Q: What does r²SCAN give for monoclinic WMo$_{2}$N$_{6}$ (Pm, #6)?
A: The largest atomic moment is 0.82 μB, the magnetisation is 0.00 T, the size of the spin polarisation at Fermi level is 0.00 % and the lead of parallel spins over the best other order is -55 meV per magnetic atom.

Q: What does r²SCAN give for monoclinic AlPO$_{4}$ (Cc, #9)?
A: The volume is 15.7 Å³ per atom.
In the lab, AlPO4 (P3121) shows a volume of 12.89 Å³/atom (diffraction).

Task: estimate the HSE06 result for Cs3SI (Pnma).
Answer: computed least direct gap 2.76 eV

Task: estimate the r²SCAN result for hexagonal CoNb$_{2}$N$_{3}$ (P6$_{3}$/mcm, #193).
Answer: shear modulus 130 GPa and Young's modulus 338 GPa

Task: estimate the r²SCAN result for orthorhombic Sc$_{6}$MnNi (Pnma, #62).
Answer: largest atomic moment 3.40 μB, magnetisation 0.00 T, size of the spin polarisation at Fermi level 19 % and lead of parallel spins over the best other order 20 meV per magnetic atom

Task: estimate the r²SCAN result for tetragonal ZrTcO$_{4}$ (P$\bar{4}$2$_{1}$m, #113).
Answer: density 5.85 g/cm³, energy above competing phases 59 meV/atom and cohesive energy 6.53 eV/atom

Q: What does r²SCAN give for tetragonal V$_{4}$N$_{5}$ (I4/m, #87)?
A: The formation energy is -1.12 eV per atom.

Task: estimate the r²SCAN result for tetragonal Rh$_{2}$As (P4/nmm, #129).
Answer: density 10.47 g/cm³, cohesive energy 4.95 eV/atom and states at Fermi level 0.661 per eV per atom

Q: What does r²SCAN give for tetragonal YCu$_{3}$O$_{3}$ (P4/nmm, #129)?
A: The net magnetic moment is 0.00 μB per atom.

Task: estimate the r²SCAN+rVV10 result for NbAsS5 (P1).
Answer: volume 22.3 Å³ per atom

Q: What does r²SCAN give for tetragonal NiOs$_{2}$O$_{6}$ (P4$_{2}$/mnm, #136)?
A: The bulk modulus is 231 GPa.

Task: estimate the r²SCAN+U result for triclinic Cu$_{3}$Nb$_{2}$O$_{8}$ (P$\bar{1}$, #2).
Answer: density 5.59 g/cm³ and energy above competing phases 16 meV/atom